First-principles data

Measurements on SrCu2Sb2 (P4/nmm) find a band gap of 0 eV (a metal, no gap). SrCu2Sb2 (P4/nmm) was studied in DFT-HSE06, where its computed band gap equals 0.00 eV.

An isolated Hg solute atom in Zr3MgN4 (I4/mmm, no. 139) was studied in DFT-r2SCAN, where its mercury heat of solution equals 3.74 eV, its mercury solution energy E_sol at saturation equals 3.74 eV and its Hg-induced volume change per dopant atom equals 4.3 Å^3.

Within DD-RSH-CAM with spin-orbit coupling, CdMg2Te3 (Cmc21, no. 36) is found to have a computed band gap of 3.03 eV.

BiSr2O4 (Pbam, no. 55) was studied in DFT-r2SCAN, where its G-modulus equals 48 GPa and its E equals 124 GPa.

Within DD-RSH-CAM with spin-orbit coupling, Ga3AlO6 (R-3) is found to have a computed smallest vertical gap relative to the band gap Eg, both from DD-RSH-CAM of 0.12 eV.

La2Ba2O5 (Pnma, no. 62) was studied in DFT-r2SCAN, where its magnetization M equals 0.00 μB per atom.

Within DFT-r2SCAN, Ir2InO6 (P21/m, no. 11) is found to have a volumetric mass density of 9.56 g cm⁻³, an energy above the lowest-energy combination of other phases of 88 meV per atom and a cohesive energy Ec of 4.80 eV/atom.

Within DFT-r2SCAN, the (211) face of Ru7Th4Sb6 (Im-3m, no. 229) is found to have a surface formation energy of 1.32 J/m².

Within HSE06+D3, InTe7S16 (R-3m, no. 166) is found to have a computed band gap of 0.00 eV.

AlZn3Sr4 (Pmm2, no. 25) was studied in DFT-r2SCAN, where its volume per atom equals 31.9 Å³/atom.

In the lab, Mg2Ge (Fm-3m) shows a band gap of 0.57 eV. Within DD-RSH-CAM, antifluorite magnesium germanide is found to have a computed band gap energy Eg from DD-RSH-CAM of 0.49 eV.

GaCuHf (P63/mmc, no. 194) was studied in DFT-r2SCAN, where its volumetric mass density equals 10.80 g cm⁻³, its energy above the lowest-energy combination of other phases equals 44 meV per atom, its cohesive energy Ec equals 4.79 eV/atom and its density of states at the Fermi level equals 0.62 per eV per atom.

Within the study of a defect (r2SCAN, against HSE06's band edges), Co incorporated on the Al sublattice in AlGa7As8 (F-43m, no. 216) is found to have a defect formation energy for a midgap Fermi level, minimized over the allowed atomic chemical potentials of 0.86 eV and a defect formation energy at mid-gap on the lowest-energy site under the most favorable growth conditions of 0.86 eV.

Within DFT-r2SCAN, Na3AsSe3 (P213, no. 198) is found to have an electronic part of the relative permittivity at the r²SCAN level of 4.98.

Within an optimally tuned hybrid (PBE-based), 4H-SiC (P63mc) is found to have an offset of the lowest direct gap above the band gap, calculated with the optimally tuned hybrid of 1.23 eV, an optimally tuned αSR of 24.9 % and a second central moment of the Wannier function used in the tuning procedure of 2.03 Å².

Within r2SCAN+rVV10, AlZnGeAs3 (Cm, no. 8) is found to have a bulk modulus B0 of 73 GPa.